{"compound": "Al4C2Si", "space_group": "R-3m", "method": "PBE+D4", "remark": "doubtful: it includes the strain energy of another functional's geometry", "formation energy [eV/atom]": 0.02}
{"compound": "NaFeF3(110) surface", "space_group": "Cmcm", "system": "film 6.0 angstroms in thickness", "method": "GGA-PBE", "surface energy [J/m2]": 0.32}
{"compound": "GaAl", "space_group": "Aem2", "method": "DFT-LDA", "density of states within about 0.2 eV of the Fermi level [states/eV per atom]": 0.157}
{"compound": "ordered YSc0.5In0.5N2(11-20) surface", "space_group": "R3m", "system": "film 6.7 angstroms in thickness", "method": "GGA-PBEsol", "electron affinity [eV]": 2.51}
{"compound": "NiTe2", "system": "(10-10) film, ≈10 Å thick, Te → Cl substitution at the outermost Te sites", "method": "GGA-PBEsol", "work function [eV]": 5.51}
{"compound": "IrSbTe", "space_group": "Pca21", "system": "(100) surface, 12.8 Å film", "method": "GGA-PBE", "ionization potential [eV]": 4.77}
{"compound": "TiZr", "space_group": "Pmmn", "method": "GGA-PBE", "density of states within about 0.2 eV of the Fermi level [states/eV per atom]": 1.122, "mean Fermi velocity [10⁵ m/s]": 2.562}
{"compound": "Mg2AsI", "space_group": "R3m", "system": "(11-20) surface, 4.5 Å film", "method": "GGA-PBE", "ionization potential [eV]": 5.24}
{"compound": "NbW4(010) surface", "space_group": "Fmmm", "system": "film 4.5 angstroms in thickness", "method": "GGA-PBEsol", "surface energy [J/m2]": 3.27}
{"compound": "BaCO3(001) surface", "space_group": "Pnma", "system": "film 8.9 angstroms in thickness", "method": "DFT-LDA", "ionization potential [eV]": 4.37}
{"compound": "ordered Hg0.75Zn0.25S", "space_group": "Amm2", "method": "GGA-PBEsol", "density [g/cm³]": 6.930, "mean distance to the nearest neighbour [Å]": 2.439, "lattice constant a [Å]": 4.051, "lattice constant b [Å]": 8.143, "lattice constant c [Å]": 11.55, "mean distance from Hg to its 4 nearest neighbours [Å]": 2.536}
{"compound": "CrAu4(110) surface", "space_group": "I4/m", "system": "film 13.9 angstroms in thickness", "method": "r²SCAN", "work function [eV]": 4.92}
{"compound": "InGa2As3(010) surface", "space_group": "Imm2", "system": "film 12.2 angstroms in thickness", "method": "GGA-PBE", "calculated smallest direct gap [eV]": 0.662}
{"compound": "monoclinic Li2ZrO3", "space_group": "C2/c", "experiment": "a = 5.422, b = 9.022, c = 5.419 Å (neutron powder diffraction, on the paper's own axes)", "method": "GGA-PBE", "lattice constant a [Å]": 5.446, "lattice constant b [Å]": 9.076, "lattice constant c [Å]": 5.451}
{"compound": "ZrSnS4", "space_group": "P2/m", "system": "sheet, layer number N = 1", "method": "HSE", "ionization potential [eV]": 7.18}
{"compound": "Cs2CuNbSe4", "space_group": "Fddd", "method": "r2SCAN+SOC", "remark": "doubtful: it includes the strain energy of another functional's geometry", "formation energy [eV/atom]": -1.17}